SnB2Te4 (I422); PET-OMat-S (machine-learned potential); GH 12.05 GPa; modulus of elasticity (Hill average) 32.55 GPa; c11 51.21 GPa; c12 33.50 GPa; c13 14.14 GPa; c33 105.4 GPa
Lu3Bi3Al2N (Fmm2); DFT-HSE06; DOS near EF (about ±0.2 eV) 0.283 states/eV per atom
HfSiC2 (Pmm2, No. 25); r2SCAN+rVV10; DOS near EF (about ±0.2 eV) 0.342 states/eV per atom
SnPb2SrTe3S (Pm, No. 6), ε_[100] = +1%, uniaxial; DFT-HSE06; maximum first-shell S–neighbour separation r_max 3.126 angstrom; average Poisson strain -0.314 %
ordered AuTe0.5S0.5 (Cmc21, No. 36); HSEsol; calculated VBM–CBM gap 0.00 eV
GaB2Sb3 (Imm2); DFT-HSE06; calculated VBM–CBM gap 0.57 eV
LaBaO6I (P312, No. 149); DFT-r2SCAN; calculated Eg^dir 2.797 eV
Sn3HfS7Se (R3m, No. 160); DFT-PBEsol; volume per atom 23.4 Å^3/atom
Cd7MgS5Se3 (P3m1, No. 156); DFT-r2SCAN; volume per atom 26.4 Å^3/atom
CdMg3CsP3 (Pmm2, No. 25); mBEEF; reciprocal of the direction-averaged inverse hole effective mass 1.394 m_e
TiTa (P4/nmm, No. 129), (100) in-plane biaxial strain of -1.5%; EAM (force field); volume per atom 17.8 Å^3/atom
Al2Au2Ba (P4/nmm, No. 129), at 0.5 GPa; DFT-PBEsol; volume per atom 22.1 Å^3/atom
BePb3S4 (P4/mmm, No. 123); PET-MAD-S 1.6 (machine-learned potential); K0 32 GPa
Pb2MgZnS4 (Pmmm); DFT-PBEsol; calculated VBM–CBM gap 0.00 eV
Ti3HfC2N2 (Pmmm, No. 47); DFT (LDA) (remark: doubtful: it includes the strain energy of another functional's geometry); formation energy -1.55 eV atom⁻¹
C10H6Ga2F4N4 (C2/m, No. 12); HSE06+BSE; exciton binding energy (lowest direct state) 1.457 eV; energy of the lowest optically active exciton 3.605 eV; refractive index n at 589 nm with electron-hole interaction 1.797
TlSe-type In0.5Ga0.5Se, (001) in-plane biaxial strain of +1.2%; DFT-HSE06; calculated VBM–CBM gap 0.30 eV
V2RbS2O (P4/mmm, No. 123); MACE-MPA-0 (machine-learned potential); GH 20.84 GPa; modulus of elasticity (Hill average) 51.44 GPa; ω_max(Γ) of the simulation cell 449.8 cm⁻¹; Hill-averaged Poisson ratio 0.234; vL (polycrystal) 4.037 km/s; polycrystalline transverse sound velocity 2.379 km/s
VMgI4 (P2/m, No. 10); r2SCAN+D3(BJ)+SOC; net magnetization 0.50 μB per atom
Ge2Si5 (R3m, No. 160); PET-OMat-S (machine-learned potential); formation energy 0.01 eV atom⁻¹
ordered Hf0.75Ti0.25O2 (Pmmm, No. 47), at 4.5 GPa; rev-vdW-DF2; volume per atom 10.2 Å^3/atom
ordered Hg0.25Zn0.75S (P3m1, No. 156), (0001) in-plane biaxial strain of -1%; DFT-r2SCAN; a-axis lattice constant 3.843 angstrom; c-axis length 12.98 angstrom; calculated density 5.251 g/cm^3; mean nearest-neighbour distance 2.347 angstrom; min. S–1NN distance 2.310 angstrom; maximum first-shell S–neighbour separation r_max 2.520 angstrom
TiSc2SbO6 (R3, No. 146); MACE-MPA-0 (machine-learned potential); GH 45.58 GPa; modulus of elasticity (Hill average) 123.5 GPa; c11 221.2 GPa; c12 139.3 GPa; c13 99.87 GPa; c33 178.7 GPa
Pb3SeO6 (R-3); DFT-r2SCAN; reciprocal of the direction-averaged inverse hole effective mass 0.967 m_e
C9H8BrNO2 (P-1), at 6 GPa; r2SCAN+D3(BJ); volume per atom 8.2 Å^3/atom; vs observed: C9H8BrNO2 (P-1) at ambient pressure: volume 11.08 Å³/atom (296 K, diffraction)
YLuAl2O6 (P-3m1); MACE-MPA-0 (machine-learned potential); c44 138.6 GPa; Hill-averaged Poisson ratio 0.288; vL (polycrystal) 6.973 km/s; polycrystalline transverse sound velocity 3.803 km/s; θD^el 555.9 K
NiNbSi (Imm2, No. 44); SevenNet-0 (machine-learned potential); formation energy -0.66 eV atom⁻¹
ZnCdGe2As4 (I-4, No. 82), ε_[001] = +1.6%, uniaxial; DFT-PBEsol; volume per atom 23.9 Å^3/atom
Ni2PtSi (I-4m2, No. 119); MACE-MPA-0 (machine-learned potential); formation energy -0.42 eV atom⁻¹
GaRu3 (Pm-3m, No. 221), constrained to the Fe3Ga lattice; MVS; calculated VBM–CBM gap 0.00 eV
MgGeO3 (P21/m), -1.5% uniaxial strain along [010]; r2SCAN+D3(BJ); volume per atom 11.7 Å^3/atom; vs observed: unstrained MgGeO3 (C2/c): volume 10.88 Å³/atom (293 K, diffraction)
PbIrBa (P4/nmm, No. 129), at 8 GPa; OFR2; DOS near EF (about ±0.2 eV) 0.697 states/eV per atom